Calculations on Zr₆ZnMgO₂ (No. 225) with BEEF-vdW yield a V/N of 18.1 Å³/atom.
When PtTi3 (Pm-3n) at ambient pressure is measured, the volume is 15.91 Å³/atom (diffraction). Calculations on A15 PtTi₃ (under 1.5 GPa) with LDA yield a V/N of 14.9 Å³/atom.
Calculations on Cs2Cd2OSe2 (C2/m) with r²SCAN+D3(BJ) yield a V/N of 28.9 Å³/atom.
With LDA, we obtain for tantalum monosulfide (No. 194) a V/N of 14.8 Å³/atom.
With r²SCAN+D3(BJ), we obtain for SbSeBr (R3m) a V/N of 30.2 Å³/atom.
Experiment gives CO2 (Pa-3) a volume of 14.82 Å³/atom (150 K, diffraction). Calculations on carbon dioxide (No. 205) with MACE-MPA-0+D3(BJ) (machine-learned potential) yield a V/N of 17.3 Å³/atom.
Calculations on WTaGeSi₃ (No. 99) (ε_biax = +0.8% in the (100) plane) with HSE06 yield a V/N of 14.4 Å³/atom.
With vdW-DF-C09, we obtain for SnHfS₄ (No. 156) a V/N of 22.3 Å³/atom.
With SG4, we obtain for VTaNb₂C₄ (No. 166) a V/N of 10.4 Å³/atom.
Calculations on GaCl2I (P-1) (at 2 GPa) with LDA yield a V/N of 26.2 Å³/atom.
Calculations on PbCd₄S₅ (No. 139) with AM05 yield a V/N of 21.1 Å³/atom.
As measured, SiS2 (I-42d) has a volume of 21.34 Å³/atom (diffraction). Calculations on silicon disulfide (No. 14) with LDA yield a V/N of 21.3 Å³/atom.
With r²SCAN+SOC, we obtain for Ni₃PtCa₂ (No. 166) a V/N of 15.9 Å³/atom.
Calculations on Ag₂CuC₃N₃S₃ (No. 8) (ε_biax = +3.6% in the (001) plane) with BEEF-vdW yield a V/N of 23.3 Å³/atom.
With GGA-PBEsol, we obtain for Sc5YO9 (P3m1) a V/N of 11.2 Å³/atom.
Calculations on In₃NiCu (No. 156) with LDA yield a V/N of 17.2 Å³/atom.
Calculations on ScPb (P21/m) with GGA-PBEsol yield a V/N of 24.5 Å³/atom.
When LiRbBr2 (Cmcm) is measured, the volume is 31.56 Å³/atom (diffraction). Calculations on LiRbBr₂ (No. 71) with MACE-MPA-0 (machine-learned potential) yield a V/N of 33.3 Å³/atom.
Measurements on CaO (Fm-3m) find a volume of 13.95 Å³/atom (298 K, diffraction). With WC, we obtain for calcia (No. 194) a V/N of 13.6 Å³/atom.
With HISS, we obtain for GaRu₂Sc₃ (No. 123) a V/N of 17.1 Å³/atom.
With MACE-MPA-0 (machine-learned potential), we obtain for PbPd₂Ca (No. 71) a V/N of 20.6 Å³/atom.
With HISS+SOC, we obtain for Zr₃Y (No. 187) a V/N of 25.8 Å³/atom.
With r²SCAN, we obtain for HZO (No. 65) (under 9 GPa) a V/N of 12.2 Å³/atom.
With HSE06, we obtain for SnTi₃ (No. 221) a V/N of 17.8 Å³/atom.